Simulation summary

AsCa₂I (space group No. 166) by r2SCAN+rVV10 => V/N 30.4 Å³ per atom [experimental value: volume = 31.10 Å³/atom (diffraction)]